DFT results

TaNbP2 (space group Pmm2), -0.5% biaxial strain in the (010) plane by MACE-MPA-0 (machine-learned potential) → volume 15 Å³/atom
B2Al2P3As (space group Amm2) by HSE06@PBE → calculated smallest direct gap 1.302 eV
NiO (space group P42/mmc), +2% uniaxial strain along [100], other dimensions held by rigid-ion Morse (force field) (remark: without LO-TO splitting) → top optical phonon 769 cm-1; vs experiment: unstrained NiO (R-3m): highest zone-centre phonon = 398.6 cm⁻¹ (295 K, infrared reflectivity)
B2 AlCo by GGA-PBE → density 6.156 g/cm³, mean distance to the nearest neighbour 2.469 Å, lattice constant a 2.851 Å, mean distance from the Al site to its 8 nearest neighbours 2.469 Å; vs experiment: density = 6.04 g/cm³ (given as specific gravity), a = 2.855 Å (CsCl type)
Ge2N4Si (space group Cc), shear strain of +1.12% between the [010] and [001] directions by GGA-PBEsol → energy relative to the unstrained cell 0.396 meV/atom, shear stress 1.082 GPa
SSeTa2 (space group P-6m2) by PET-MAD-S 1.6 (machine-learned potential) → bulk modulus 154 GPa
O8Ti3V (space group C2/m) by GGA-PBEsol → largest spin moment on one atom 0.825 μB
Cr4Co3AgO12 (space group Im-3) by PBE+U → calculated gap between filled and empty bands at the mesh's k-points, which can be wider than the band gap (0 if under 0.1 eV) 0.00 eV
Ge2Sb2Se5 (space group P-3m1) by rev-vdW-DF2 → volume 25 Å³/atom
AlMo4Se8 (space group R3m) by PET-OMat-S (machine-learned potential) (remark: doubtful) → energy of formation -0.7 eV/atom
Y2Sc2InN5 (space group Cm) by MACE-MPA-0 (machine-learned potential) → energy relative to the C2/m order -6.988 meV/atom
Au2In (space group P63/mmc), P = 15 GPa by r²SCAN → change in volume -9.384 %